Calculations on α-Ga2O3 (+1% axial strain in the [0001] direction) with LDA yield an average electron effective mass of 0.22 m_0. Experimentally, Ga2O3 (alpha (corundum, rhombohedral), R-3c) has an electron mass of 0.297 m_e (film, in the basal plane, infrared ellipsometry).
Calculations on Bi2FeAlO6 [R3] (+3% uniaxial strain along [0001], other dimensions held) with LDA+U yield an average electron effective mass of 3.11 m_0.
With r²SCAN, we obtain for AuSi2N3 [Cmc21] an average electron effective mass of 1.29 m_0.
Calculations on Ti2SrBaO6 [Pm] (+3% axial strain in the [100] direction) with LDA+U yield an average electron effective mass of 0.71 m_0.
Calculations on Si2GeO6 [C222] (-2% isotropic strain within the (001) plane) with LDA yield an average electron effective mass of 0.54 m_0.
With LDA, we obtain for NbYO4 [P21/c] (remark: doubtful) an average electron effective mass of 0.62 m_0.
With PBE+D3(BJ), we obtain for K2Te3 [Pnma] (under +1.2% shear between [010] and [001]) an average electron effective mass of 0.20 m_0.
Calculations on corundum-type In2O3 [R-3c] (+3.6% isotropic strain within the (0001) plane) with PBE yield an average electron effective mass of 0.10 m_0. In experiments on unstrained In2O3 (Ia-3), the electron mass is 0.3 m_e (crystalline).
With SCAN, we obtain for CSi13 [R3] an average electron effective mass of 0.27 m_0.
Calculations on SnCd4GeSi2N8 [P1] with PBE+D3 yield an average electron effective mass of 0.19 m_0.
Calculations on InAlN2 [P-6m2] with SCAN yield an average electron effective mass of 0.16 m_0.
Calculations on Ge2BiAsTe5 [P3m1] with r²SCAN+rVV10 (remark: doubtful: the gap is so narrow that the bands may be inverted) yield an average electron effective mass of 0.09 m_0.